We ran Boltzmann equation in r2SCAN+U on Ca4Mn3O3(BO3)3(CO3) (P6_3) and found that its coherence fraction κ_C/κ_L at 300 K (r2SCAN+U, BTE) is 25.42 % and its mean phonon Γ/ω at 300 K (r2SCAN+U BTE) is 2.76 %.

When PmCu2BS4 (Ama2) is calculated with r2SCAN, the compression modulus is 93 GPa.

When epsilon-Cu15Si4 is calculated with r2SCAN, the r.m.s. velocity on the Fermi surface is 6.25 10⁵ m/s, the plasma energy along the a direction is 4.16 eV, the Drude plasma frequency for E ∥ b is 4.16 eV and the c-axis plasma frequency is 4.16 eV.

When CaBiO2Cl (Pnma) is calculated with HSE06+D3, the volume per atom is 19.4 Å^3/atom.

We ran r2SCAN's bands with HSE06's correction to the gap (with spin-orbit coupling) on Hf4Zr6Co9AuSn2Bi8 (P-4) (temperature: 900, carriers: electrons, doping: 19) and found that its calculated E_gap with SO coupling is 1.17 eV.

When BaNiO2 (Cmcm) (temperature: 600, bands: hse06, carriers: holes, doping: 19) is calculated with perturbation theory (r2SCAN+U), the high-frequency dielectric constant ε_∞ used in the AMSET calculation is 4.6.

We ran r2SCAN on ScWN2 (P63/mmc) and found that its heat of formation is -1.16 eV atom⁻¹.

We ran r2SCAN on TiAlB4 (P6/mmm) and found that its ω_log is 48.3 meV, its clean-limit London penetration depth (r2SCAN) is 43 nm, its clean-limit coherence length (r2SCAN) is 1425 nm and its λ_ep⟨(ħω)²⟩ with the r²SCAN functional is 1260 meV².

When Na3Ti4O8 (R-3m) (double counting: following, bands: r2scan, kelvin: 600, wavelength: 633) is calculated with r2SCAN+DMFT at 600 K with no U on the anions, paramagnetic, the lowest plasmon energy ħω_p from DMFT (highest-conductivity or averaged polarization) is 1.71 eV.

When W3Mo3S20 (Pm) is calculated with r2SCAN+rVV10, the lowest zone-center optical phonon frequency is 11 1/cm, the highest phonon frequency at Γ with the non-analytical term correction is 474 1/cm and the largest eigenvalue of the static dielectric tensor is 11.1.

We ran r2SCAN+rVV10 on Nb3TeIBr3Cl3 (P-3m1) and found that its calculated minimum direct band gap is 0.89 eV.

We ran phonons at Γ and the response to a field (r2SCAN+rVV10) on LaIr4Sn2GeSb9 (P1) (temperature: 300, bands: hse06, carriers: electrons, doping: 19) and found that its static dielectric constant used in AMSET is 49.0 and its effective polar-mode energy E_po is 11 meV.

We ran Boltzmann equation in r2SCAN on CsTlBa2V2O8 (P2_1) (temperature: 300) and found that its directionally averaged lattice contribution to the thermal conductivity at 300 K (DFT, r2SCAN) is 0.53 W/m·K, its lattice thermal conductivity along the least conductive direction at 300 K (BTE, r2SCAN) is 0.51 W/m·K, its max-to-min anisotropy ratio of the phonon thermal conductivity at 300 K from r²SCAN BTE calculations is 1.13, its r2SCAN Boltzmann-equation mean phonon linewidth relative to frequency at 300 K is 6.92 % and its off-diagonal share of the lattice thermal conductivity at 300 K from r2SCAN Boltzmann transport is 51.27 %.

We ran PBEsol on LiPt2Al4 (R-3m) and found that its heat of formation is -0.87 eV atom⁻¹.

We ran Boltzmann equation in r2SCAN on Pt3SnO8 (P2/m) (temperature: 300) and found that its directionally averaged lattice thermal conductivity κ_L at 300 K from the r2SCAN phonon BTE is 51.71 W/m·K, its lowest directional κ_L at 300 K (r2SCAN) is 12.49 W/m·K, its ratio of the largest to the smallest principal lattice thermal conductivity at 300 K calculated with r2SCAN is 8.4, its mode-averaged phonon linewidth normalized by frequency at 300 K with the r2SCAN meta-GGA is 0.4 % and its off-diagonal share of the lattice thermal conductivity at 300 K from r2SCAN Boltzmann transport is 0.36 %.

We ran r2SCAN on the Zn2GeSiAs4 (121) surface (I-4) and found that its specific surface energy is 0.81 J/m^2.

When Ra2AuP (Fm-3m) (temperature: 600, bands: hse06, carriers: electrons, doping: 19) is calculated with strained cells' levels (r2SCAN, without spin-orbit coupling), the deformation potential Ξ of the conduction band is 3.4 eV.

When VIrSi (F-43m) is calculated with r2SCAN, the heat of formation is -0.74 eV atom⁻¹.

In the lab, CdTe (F-43m) shows a volume of 34.01 Å³/atom (diffraction). We ran r2SCAN+rVV10 on CdTe (Pm-3n) and found that its volume per atom is 43.3 Å^3/atom.

When YSc2Rh4Al (P4/mmm) (spin-orbit: if heavy) is calculated with r2SCAN, the α²F-weighted log-average phonon energy from r2SCAN, including any correction for SOC is 16.8 meV and the λ × mean-squared phonon energy is 48 meV².

We ran r2SCAN on Hf2TiC3 (P-3m1) and found that its electrical resistivity of a square nanowire 8 nm wide at 300 K (r2SCAN) is 45.2 uOhm cm.

We ran r2SCAN on Lu2PdSi3 (C2221) and found that its compression modulus is 118 GPa.

We ran HSE06 on SrSnSe2 (R-3m) and found that its calculated minimum direct band gap is 1.59 eV and its calculated E_gap with SO coupling is 1.53 eV.

When CaCo2O4 (P2/m) is calculated with r2SCAN, the electronic contribution to the dielectric constant from r2SCAN is 6.01.